{"formula": "tetragonal AlLaLi2O4", "sg": "#121", "xc": "r2SCAN+D3(BJ)", "V/N [Å³/atom]": 11.1}
{"formula": "orthorhombic BiCa2MgSb", "sg": "#36", "xc": "WC", "V/N [Å³/atom]": 29.5}
{"formula": "cubic Ba2CaO6Se", "sg": "#225", "xc": "LDA", "V/N [Å³/atom]": 13.2}
{"formula": "orthorhombic C4Ta3Zr", "sg": "#65", "xc": "optB88-vdW", "V/N [Å³/atom]": 11.6}
{"formula": "SrCaIr4Ge4", "sg": "Cmmm", "case": "+0.5% biaxial strain in the (001) plane", "xc": "optB88-vdW", "V/N [Å³/atom]": 19.2}
{"formula": "orthorhombic AlAuGa2Ir2Ti3", "sg": "#38", "xc": "r²SCAN", "V/N [Å³/atom]": 15.4}
{"formula": "cubic FeNbV2", "sg": "#225", "xc": "PBEsol", "V/N [Å³/atom]": 13.1}
{"formula": "triclinic Br3I", "sg": "#2", "case": "under 2 GPa", "xc": "SCAN+rVV10", "V/N [Å³/atom]": 30.7}
{"formula": "triclinic Cd2Hg4S3Se3", "sg": "#1", "xc": "r2SCAN+rVV10", "V/N [Å³/atom]": 27.1}
{"formula": "tetragonal Nb2Se", "sg": "#129", "xc": "LDA", "V/N [Å³/atom]": 18.2, "lab value": "Nb2Se (C2/m): volume 18.51 Å³/atom (diffraction)"}
{"formula": "trigonal Al3As2P", "sg": "#156", "case": "biaxial ε∥ = +0.8%, (0001) plane", "xc": "PET-OMat-S+D3(BJ) (machine-learned potential)", "V/N [Å³/atom]": 22.1}
{"formula": "trigonal Hf2SeTe5Zr", "sg": "#156", "case": "under 6 GPa", "xc": "optB88-vdW", "V/N [Å³/atom]": 26.7}
{"formula": "cubic Sr2FeNbO6 (strontium iron niobate)", "sg": "#225", "xc": "HSE06", "remark": "not the ground state; doubtful: two programs disagree under PBEsol", "V/N [Å³/atom]": 12.5}
{"formula": "tetragonal CaO8SrW2", "sg": "#82", "xc": "r2SCAN+D3(BJ)", "V/N [Å³/atom]": 13.6}
{"formula": "monoclinic FeCr2S4 (iron thiochromite)", "sg": "#12", "xc": "PET-OMat-S (machine-learned potential)", "V/N [Å³/atom]": 14.4, "lab value": "FeCr2S4 (Fd-3m): volume 17.85 Å³/atom (diffraction)"}
{"formula": "orthorhombic F4NbRb2", "sg": "#69", "xc": "r²SCAN", "V/N [Å³/atom]": 18.4}
{"formula": "rhombohedral BiNa2O6Ta", "sg": "#146", "case": "biaxial ε∥ = -0.8%, (0001) plane", "xc": "PBEsol", "V/N [Å³/atom]": 12.4}
{"formula": "trigonal PdTe2 (palladium ditelluride)", "sg": "#164", "case": "-0.75% uniaxial deformation along [0001]", "xc": "PET-OMat-S (machine-learned potential)", "V/N [Å³/atom]": 25.3, "lab value": "unstrained PdTe2 (P-3m1): volume 23.90 Å³/atom (113 K, diffraction)"}
{"formula": "CsCl-type LaMg", "xc": "r2SCAN-L", "V/N [Å³/atom]": 30.8, "lab value": "volume 31.29 Å³/atom (diffraction)"}
{"formula": "tetragonal GeS2 (germanium disulphide)", "sg": "#92", "xc": "HSE06", "V/N [Å³/atom]": 24.4, "lab value": "GeS2 (I-42d): volume 22.88 Å³/atom (diffraction)"}
{"formula": "2H β-gallium monoselenide", "case": "biaxial ε∥ = -1%, (10-10) plane", "xc": "HSE06+D3", "V/N [Å³/atom]": 24.7, "lab value": "unstrained GaSe (P63/mmc): volume 24.24 Å³/atom (diffraction)"}
{"formula": "Nb11Os", "sg": "Immm", "case": "at 6 GPa", "xc": "r²SCAN", "V/N [Å³/atom]": 17.0}
{"formula": "trigonal AlGa4InN6", "sg": "#156", "xc": "GFN1-xTB (tight binding)", "V/N [Å³/atom]": 13.5}
{"formula": "tetragonal AsB2P", "sg": "#122", "case": "-1.5% uniaxial deformation along [110]", "xc": "r2SCAN+D3(BJ)", "V/N [Å³/atom]": 12.3}
{"formula": "orthorhombic Co2HfZnZr", "sg": "#44", "case": "+0.75% uniaxial deformation along [010]", "xc": "OFR2", "V/N [Å³/atom]": 15.2}
{"formula": "InPS4", "sg": "I-4", "case": "+1.5% uniaxial strain along [001]", "xc": "r²SCAN", "V/N [Å³/atom]": 24.9, "lab value": "unstrained InPS4 (I-4): volume 23.87 Å³/atom (diffraction)"}
{"formula": "tetragonal Ru5Si4Ti", "sg": "#123", "xc": "HSE06", "V/N [Å³/atom]": 12.6}
{"formula": "monoclinic ordered LaSn0.5Ge0.5", "sg": "#6", "xc": "SevenNet-l3i5 (machine-learned potential)", "V/N [Å³/atom]": 29.7}
{"formula": "tetragonal AgLaY4", "sg": "#123", "xc": "HSEsol+SOC", "V/N [Å³/atom]": 30.4}
{"formula": "orthorhombic Au4BaPt", "sg": "#65", "case": "under 4 GPa", "xc": "SevenNet-0 (machine-learned potential)", "V/N [Å³/atom]": 21.6}
{"formula": "cubic CoIrMgZr", "sg": "#216", "xc": "PBEsol", "V/N [Å³/atom]": 15.2}
{"formula": "monoclinic Al2In3SbTe6", "sg": "#12", "xc": "PBEsol", "V/N [Å³/atom]": 28.5}